crystal & space group & system & theory & remark & result & experimental value \\
\hline
BaMgC2O6 & R-3m & +1.5% biaxial strain in the (10-10) plane & r²SCAN & - & harmonic average of the effective mass of holes over crystal directions 1.880 m_0 & - \\
PtRhMo$_6$ & P4/mmm, No. 123 & - & PET-MAD-S 1.6 (machine-learned potential) & - & Hill shear modulus 58.57 GPa; VRH Young's modulus 161.9 GPa; elastic constant C$_{11}$ 262.1 GPa; elastic constant C$_{12}$ 210.2 GPa; elastic constant C$_{13}$ 213.7 GPa; elastic constant C$_{33}$ 255.2 GPa & - \\
NbTaAg$_2$O$_6$ & R-3, No. 148 & - & mBJ & doubtful & harmonic average of the effective mass of holes over crystal directions 2.058 m_0 & - \\
W$_3$ZrHf$_4$C$_8$ & Cm, No. 8 & - & SevenNet-0 (machine-learned potential) & - & B$_0$ 270 GPa & - \\
ZnPbSSe & P4/mmm, No. 123 & - & SCAN & - & D(E) averaged from about 0.2 eV below to about 0.2 eV above E$_F$ 0.183 states/eV per atom; Fermi-surface average of v$_F$ 7.491 10⁵ m/s & - \\
delta-Pd2Al3 & P-3m1 & - & LDA & - & D(E) averaged from about 0.2 eV below to about 0.2 eV above E$_F$ 0.232 states/eV per atom & - \\
In$_2$PCl & R-3m, No. 166 & - & r²SCAN & - & theoretical bandgap energy 0.00 eV & - \\
Ti$_3$TaSi$_4$ & Pmmm, No. 47 & - & SCAN & - & D(E) averaged from about 0.2 eV below to about 0.2 eV above E$_F$ 0.562 states/eV per atom & - \\
HfZrCr4N6 & P3m1 & on the lattice of HfZrTi4N6 & GGA-PBEsol & doubtful & mean nearest-neighbour (NN) spacing 2.059 angstrom; average nearest-neighbor distance at the 6-coordinate Cr site 2.143 angstrom & - \\
Nb$_2$ZrBa$_3$O$_9$ & P-3m1, No. 164 & - & MACE-MPA-0 (machine-learned potential) & - & mean atomic volume 14.7 Å^3/atom & - \\
CrTi6C4Al & P-6m2 & - & r²SCAN & - & D(E) averaged from about 0.4 eV below to about 0.4 eV above E$_F$ 0.386 states/eV per atom; spin polarization around the Fermi energy 6.96 %; maximum site-projected spin moment 3.283 Bohr magnetons & - \\
ScH$_2$F & P4/mmm, No. 123 & in the unit cell of InH$_2$F & PW91 & - & elastic constant C$_{33}$ 137.0 GPa; elastic constant C$_{44}$ 16.18 GPa; Hill-averaged Poisson ratio 0.288; polycrystalline longitudinal elastic wave velocity v$_l$ 6.625 km/s; transverse acoustic velocity v$_T$ in polycrystalline form 3.612 km/s; Debye characteristic temperature from elastic data 477.9 K & - \\
TaNb5C5 & Cm & - & GGA-PBE & - & ΔE$_f$ -0.69 eV/atom & - \\
InGaPAs & Pm & +3% biaxial strain in the (100) plane, other dimensions held & LDA & - & strain-induced change in total energy 21.36 meV atom⁻¹; ⟨σ$_∥$⟩ (tension positive) 4.492 GPa & - \\
NbLaBa$_2$O$_6$ & C2/m, No. 12 & -1% equibiaxial strain in (001) & GGA-PBEsol & doubtful & harmonic average of the effective mass of holes over crystal directions 3.506 m_0 & - \\
rock-salt SiC & Fm-3m & +3.6% uniaxial strain along [111], other dimensions held & PET-OMat-S (machine-learned potential) & - & strain-induced change in total energy 23.71 meV atom⁻¹; σ (uniaxial, tension positive) 23.06 GPa & - \\
MgZn2O3 & Cm & - & SevenNet-0 (machine-learned potential) & - & mean atomic volume 12.4 Å^3/atom & - \\
LaAlO3 & I4/mcm & - & GW (G0W0@PBE) & - & theoretical smallest direct gap 4.928 eV & LaAlO3 (R-3c): band gap 5.6 eV (single crystal, optical measurement) \\
InAlPBi & R3m, No. 160 & - & GGA-PBE & doubtful & D(E) averaged from about 0.2 eV below to about 0.2 eV above E$_F$ 0.028 states/eV per atom & - \\
PtLaGe & I4$_1$md, No. 109 & - & TPSS & - & D(E) averaged from about 0.2 eV below to about 0.2 eV above E$_F$ 0.631 states/eV per atom & - \\
Mn$_4$SiGe$_3$ & R3, No. 146 & - & GGA-PBE & - & magnetic moment per atom 0.96 μ_B/atom & - \\
ZnBa$_2$N$_2$ & I4/mmm, No. 139 & - & PBE0@PBE & - & theoretical smallest direct gap 1.934 eV & - \\
Li2O & Fm-3m & - & rigid-ion Morse (force field) & - & mean atomic volume 8.2 Å^3/atom & volume 8.26 Å³/atom (diffraction) \\
PdCoGe$_2$ & Pmn2$_1$, No. 31 & +3% [100] uniaxial strain & rSCAN & - & mean atomic volume 14.5 Å^3/atom & - \\